Nd2 O3 (P-3m1), start: r²SCAN by G0W0 from r2SCAN (remark: 4f levels left out) => lowest direct QP gap from one-shot GW starting from r2SCAN 6.21 eV, r2SCAN-based G0W0 direct–fundamental gap difference 0.42 eV [experiment: Nd2 O3 (C-form, Ia-3): optical gap = 4.0 eV (film, 298 K, UV absorption edge)]
Br8 Cd1 Tl2 (C2/m), start: r²SCAN by G0W0 from r2SCAN => lowest direct QP gap from one-shot GW starting from r2SCAN 2.75 eV, r2SCAN-based G0W0 direct–fundamental gap difference 0.05 eV
Bi1 O4 Ta1 (Pnna), start: r²SCAN by G0W0 from r2SCAN => lowest direct QP gap from one-shot GW starting from r2SCAN 4.81 eV, r2SCAN-based G0W0 direct–fundamental gap difference 0.05 eV [experiment: Bi1 O4 Ta1 (P-1): band gap = 2.77 eV (powder, UV-visible diffuse reflectance)]
zinc-blende GaP, start: r²SCAN by G0W0 from r2SCAN => lowest direct QP gap from one-shot GW starting from r2SCAN 2.96 eV, r2SCAN-based G0W0 direct–fundamental gap difference 0.56 eV [experiment: smallest direct gap = 2.88 eV (0 K, optical absorption)]
Dy1 H1 I2 (P63/mmc), start: r²SCAN by G0W0 from r2SCAN (remark: 4f levels left out) => lowest direct QP gap from one-shot GW starting from r2SCAN 4.70 eV, r2SCAN-based G0W0 direct–fundamental gap difference 0.26 eV
La3Al5O12 garnet, start: r²SCAN by G0W0 from r2SCAN => lowest direct QP gap from one-shot GW starting from r2SCAN 6.12 eV, r2SCAN-based G0W0 direct–fundamental gap difference 0.00 eV
α-AgGaO2, start: r²SCAN by G0W0 from r2SCAN => lowest direct QP gap from one-shot GW starting from r2SCAN 3.66 eV, r2SCAN-based G0W0 direct–fundamental gap difference 1.51 eV [experiment: AgGaO2 (β, cristobalite structure, Pna21): band gap = 2.18 eV]
Na3 Si1 Te3 (P21/c), start: r²SCAN by G0W0 from r2SCAN => lowest direct QP gap from one-shot GW starting from r2SCAN 3.46 eV, r2SCAN-based G0W0 direct–fundamental gap difference 0.01 eV
Cs2 Ga1 Na1 P2 (Ibam), start: r²SCAN by G0W0 from r2SCAN => lowest direct QP gap from one-shot GW starting from r2SCAN 2.48 eV, r2SCAN-based G0W0 direct–fundamental gap difference 0.03 eV
Ga1 Mg2 N4 Sb1 (Pmn21), start: r²SCAN by G0W0 from r2SCAN => lowest direct QP gap from one-shot GW starting from r2SCAN 3.00 eV, r2SCAN-based G0W0 direct–fundamental gap difference 0.00 eV
In1 S3 Sc1 (I41md), start: r²SCAN by G0W0 from r2SCAN => lowest direct QP gap from one-shot GW starting from r2SCAN 2.34 eV, r2SCAN-based G0W0 direct–fundamental gap difference 0.02 eV
brannerite-type ZnV2O6 (C2/m), start: r²SCAN by G0W0 from r2SCAN => lowest direct QP gap from one-shot GW starting from r2SCAN 4.07 eV, r2SCAN-based G0W0 direct–fundamental gap difference 0.02 eV [experiment: smallest direct gap = 2.6 eV (powder, diffuse reflectance)]
Ag1 Cs2 Nb1 Se4 (Fddd), start: r²SCAN by G0W0 from r2SCAN => lowest direct QP gap from one-shot GW starting from r2SCAN 3.41 eV, r2SCAN-based G0W0 direct–fundamental gap difference 0.14 eV
zinc-blende AlAs (F-43m), start: r²SCAN by G0W0 from r2SCAN => lowest direct QP gap from one-shot GW starting from r2SCAN 3.19 eV, r2SCAN-based G0W0 direct–fundamental gap difference 0.74 eV [experiment: smallest direct gap = 3.0 eV (approximate)]
orthorhombic CaSnO3, start: r²SCAN by G0W0 from r2SCAN => lowest direct QP gap from one-shot GW starting from r2SCAN 4.88 eV, r2SCAN-based G0W0 direct–fundamental gap difference 0.11 eV
Mg1 Sb4 Se7 (C2/m), start: r²SCAN by G0W0 from r2SCAN => lowest direct QP gap from one-shot GW starting from r2SCAN 0.78 eV, r2SCAN-based G0W0 direct–fundamental gap difference 0.00 eV
SrIn2Se2S2 (Cccm), start: r²SCAN by G0W0 from r2SCAN => lowest direct QP gap from one-shot GW starting from r2SCAN 3.41 eV, r2SCAN-based G0W0 direct–fundamental gap difference 0.07 eV
O4 Sn1 Zr1 (Cmmm), start: r²SCAN by G0W0 from r2SCAN => lowest direct QP gap from one-shot GW starting from r2SCAN 4.36 eV, r2SCAN-based G0W0 direct–fundamental gap difference 0.00 eV
B2 Ba2 Cd1 O6 (C2/m), start: r²SCAN by G0W0 from r2SCAN => lowest direct QP gap from one-shot GW starting from r2SCAN 5.88 eV, r2SCAN-based G0W0 direct–fundamental gap difference 0.00 eV
Ti2Sn3O10 (Cmm2), start: r²SCAN by G0W0 from r2SCAN => lowest direct QP gap from one-shot GW starting from r2SCAN 3.88 eV, r2SCAN-based G0W0 direct–fundamental gap difference 0.00 eV
Mg2TiO4 (P4322), start: r²SCAN by G0W0 from r2SCAN => lowest direct QP gap from one-shot GW starting from r2SCAN 6.09 eV, r2SCAN-based G0W0 direct–fundamental gap difference 0.00 eV
2H-AuAlO2, start: r²SCAN by G0W0 from r2SCAN => lowest direct QP gap from one-shot GW starting from r2SCAN 2.83 eV, r2SCAN-based G0W0 direct–fundamental gap difference 0.97 eV
Cd1 K2 Sb2 Sr1 (Pmc21), start: r²SCAN by G0W0 from r2SCAN => lowest direct QP gap from one-shot GW starting from r2SCAN 1.06 eV, r2SCAN-based G0W0 direct–fundamental gap difference 0.00 eV
Ca2 Hf1 O4 (Pbam), start: r²SCAN by G0W0 from r2SCAN => lowest direct QP gap from one-shot GW starting from r2SCAN 6.27 eV, r2SCAN-based G0W0 direct–fundamental gap difference 0.00 eV
Li1 P1 Zn1 (F-43m), start: r²SCAN by G0W0 from r2SCAN => lowest direct QP gap from one-shot GW starting from r2SCAN 2.56 eV, r2SCAN-based G0W0 direct–fundamental gap difference 0.46 eV
scheelite SrWO4, start: r²SCAN by G0W0 from r2SCAN => lowest direct QP gap from one-shot GW starting from r2SCAN 7.05 eV, r2SCAN-based G0W0 direct–fundamental gap difference 0.00 eV
In2 O6 W1 (P212121), start: r²SCAN by G0W0 from r2SCAN => lowest direct QP gap from one-shot GW starting from r2SCAN 4.44 eV, r2SCAN-based G0W0 direct–fundamental gap difference 0.00 eV
BaSrZrSnO6 (F-43m), start: r²SCAN by G0W0 from r2SCAN => lowest direct QP gap from one-shot GW starting from r2SCAN 6.63 eV, r2SCAN-based G0W0 direct–fundamental gap difference 0.00 eV
Si(CN2)2 (Pn-3m), start: r²SCAN by G0W0 from r2SCAN => lowest direct QP gap from one-shot GW starting from r2SCAN 6.99 eV, r2SCAN-based G0W0 direct–fundamental gap difference 0.00 eV
orthorhombic perovskite LaGaO3 by G0W0 from r2SCAN => lowest direct QP gap from one-shot GW starting from r2SCAN 5.92 eV, r2SCAN-based G0W0 direct–fundamental gap difference 0.12 eV [experiment: band gap = 4.4 eV (orthorhombic perovskite)]
O4 S3 Y4 (Amm2), start: r²SCAN by G0W0 from r2SCAN => lowest direct QP gap from one-shot GW starting from r2SCAN 3.60 eV, r2SCAN-based G0W0 direct–fundamental gap difference 0.00 eV
Sb4 Se3 Te3 (Cm), start: r²SCAN by G0W0 from r2SCAN => lowest direct QP gap from one-shot GW starting from r2SCAN 0.10 eV, r2SCAN-based G0W0 direct–fundamental gap difference 0.00 eV